Computed values

According to PBE, a substitutional Ba impurity in body-centered cubic potassium metal (site fraction 1/32) has a lattice constant a of 5.273 Å, a mean distance from the doped site to its 8 nearest neighbours of 4.614 Å and a change in volume per atom of -0.291 %. At the r2SCAN+D3(BJ) level, a Bi-on-S substitution (next to 3 Nb) in hafnium niobium sulfide (HfNbS4) [P-3m1] (x_Bi = 25%) shows a lattice constant a of 3.518 Å, a lattice constant c of 12.68 Å, a mean distance from the doped site to its 3 nearest neighbours of 3.019 Å and a change in volume per atom of 9.327 %. At the PBE level, an Al-on-Sn substitution in Cu3Sn intermetallic [P6_3/mmc] (site fraction 1/6) shows a lattice constant a of 5.540 Å, a lattice constant c of 4.309 Å, a mean distance from the doped site to its 12 nearest neighbours of 2.665 Å and a change in volume per atom of -2.192 %. At the r²SCAN level, La substituting for Sr in SrGa2 [P6/mmm] (1 in 8) shows a lattice constant a of 4.304 Å, a lattice constant c of 4.756 Å, a mean distance from the doped site to its 12 nearest neighbours of 3.404 Å and a change in volume per atom of -1.065 %. According to PBEsol, scandium orthoaluminate (ScAlO3) [C2/m] has a lattice constant a of 12.59 Å, a lattice constant b of 3.116 Å, a lattice constant c of 5.840 Å, a density of 3.551 g/cm³, a mean distance to the nearest neighbour of 1.829 Å and a β of the conventional cell of 101.8 °. In the lab, ScAlO3 (perovskite, Pnma) shows a density of 4.28 g/cm³. At the r²SCAN level, a Si-on-Al substitution in ordered In0.75Al0.25N [Pm] (site fraction 1/4) shows a lattice constant a of 5.570 Å, a lattice constant b of 3.402 Å, a lattice constant c of 5.981 Å, a mean distance from the doped site to its 4 nearest neighbours of 1.808 Å and a change in volume per atom of -0.105 %. According to PBE, In substituting for Cd in wurtzite CdSe [P63mc] (1 in 18) has a lattice constant a of 4.387 Å, a lattice constant c of 7.175 Å, a mean distance from the doped site to its 4 nearest neighbours of 2.712 Å and a change in volume per atom of 1.048 %. According to PBE, an Ag-on-Pt substitution in L12 PtNi3 [Pm-3m] (site fraction 1/8) has a lattice constant a of 3.657 Å, a mean distance from the doped site to its 12 nearest neighbours of 2.612 Å and a change in volume per atom of 0.353 %. At the PBEsol level, In2Ga2P3Sb [Amm2] shows a lattice constant a of 4.120 Å, a lattice constant b of 8.193 Å and a lattice constant c of 11.73 Å. According to r²SCAN, Cl substituting for O (next to 4 Zn) in MgZn5O6 [P2] (1 in 12) has a lattice constant a of 4.649 Å, a lattice constant b of 4.654 Å, a lattice constant c of 7.352 Å, a mean distance from the doped site to its 4 nearest neighbours of 2.377 Å and a change in volume per atom of 5.971 %. At the PBE level, a Zn-on-Ga substitution in indium gallium sulfide (InGaS3) [R32] (site fraction 1/6) shows a lattice constant a of 6.438 Å, a lattice constant c of 17.40 Å, a mean distance from the doped site to its 6 nearest neighbours of 2.573 Å and a change in volume per atom of 0.219 %. According to r²SCAN, cesium palladium iodide (Cs2PdI6) [I4/mmm] has a lattice constant a of 9.124 Å, a lattice constant c of 9.220 Å, a density of 4.905 g/cm³, a mean distance to the nearest neighbour of 2.999 Å and a shortest distance between two atoms of 2.651 Å. Measurements on it find a = 8.987, c = 9.24 Å (single crystal, single-crystal X-ray diffraction).